Calculations on K2S5 (P212121) with HSE06 yield a theoretical band gap Eg of 2.67 eV.

Calculations on triclinic C₂₁H₁₉N₃O₄ (P1, #1) with r2SCAN+rVV10 yield a dE_g/dP of -93.3 meV/GPa, a theoretical slope of Eg versus the natural logarithm of volume of 1.15 eV, a theoretical volume deformation potential of the minimum direct band gap of 1.17 eV and a bulk modulus B of 12.3 GPa.

With r²SCAN, we obtain for orthorhombic GaSnO(BO₃) (Pnma, #62) an elastic constant C11 of 97.7 GPa, an elastic constant C12 of 54.6 GPa, an elastic constant C13 of 63.9 GPa, an elastic constant C22 of 250 GPa, an elastic constant C23 of 77.2 GPa and an elastic constant C33 of 119 GPa.

With r²SCAN, we obtain for tetragonal RhPtGa₄ (I4₁/amd, #141) a density of states at the Fermi level of 0.39 per eV per atom.

With r²SCAN, we obtain for tetragonal SmTl (P4/mmm, #123) an incompressibility of 60 GPa.

With r²SCAN, we obtain for GdBCO (Ba₂GdCu₃O₇) a density of states at the Fermi level of 0.20 per eV per atom.

Calculations on LiNi4Al3 (P4/mmm) with r²SCAN yield a principal EFG component Vzz at the Li site of 0.01 ×10²¹ V/m².

Calculations on orthorhombic Pd₃Pt₂Zn₃ (Immm, #71) with r²SCAN yield a mean net atomic charge of Pd from Bader analysis of -0.31 e, a mean net atomic charge of Pt from Bader analysis of -0.38 e and a mean net atomic charge of Zn from Bader analysis of 0.56 e.

Calculations on rhombohedral Na₂CeCl₆ (R-3, #148) with r2SCAN+rVV10 shifted to the HSE06 gap yield a photon energy at which the direct absorption coefficient reaches 1 μm⁻¹ of 3.46 eV, a theoretical absorption threshold measured from the band-gap energy of 0.16 eV, a photon energy at which the direct absorption coefficient reaches 10 μm⁻¹ of 3.52 eV, an α at 589 nm (direct transitions only) of 0.00 per μm and a maximum theoretical PV efficiency for a 0.5-micrometer-thick absorber (direct absorption only) of 1.5 %.

With r²SCAN, we obtain for orthorhombic MnGeO (Pmn2₁, #31) a shear modulus of 50.9 GPa, an elastic modulus of 129 GPa, a Poisson coefficient of 0.27, a density ρ of 5.81 g/cm^3, a bulk modulus B of 92.1 GPa and an A^U of 0.23.

With r²SCAN, we obtain for AuZn (P213) a volume of 15.9 Å^3/atom. Experimentally, AuZn (Pm-3m) has a volume of 16.23 Å³/atom (diffraction).

Calculations on orthorhombic Nb₄RhC₂ (Cmcm, #63) with r²SCAN yield a C_abs/V of a small sphere in water (400–700 nm) of 13 μm²/μm³ and a C_abs/V of a small sphere in water (700–1350 nm) of 3.9 μm²/μm³.

Calculations on orthorhombic La₆Co₂Ag (Immm, #71) with r²SCAN yield a free-carrier plasma frequency of 1.89 eV, a vF,rms of 2.23 ×10⁵ m/s, a ρ0 × λ of 33.6 ×10⁻¹⁶ Ω m², a smallest intraband plasma frequency of 1.81 eV, an ωp,max of 1.97 eV and a ρ × λ (best axis) of 30.3 ×10⁻¹⁶ Ω m².

With r²SCAN, we obtain for monoclinic Ag₂Cr₂USe₆ (C2/m, #12) a theoretical E_CBM − E_VBM in the gapped spin channel of 1.60 eV.

Calculations on Ba3Ti2VO8 (P-3m1) with r2SCAN+U shifted to the HSE06 gap yield a n(E ⊥ c) at 589 nm of 2.11 and a refractive index nc at 589 nm of 2.17.

With r2SCAN+rVV10, we obtain for orthorhombic CsErCdTe₃ (Cmcm, #63) a tellurium 5s band centre (filled states only, valence band top at zero) of -10.54 eV, a Te 5p electron count per atom (filled states) of 4.9 and a tellurium 5p band centre (filled states only, valence band top at zero) of -1.87 eV.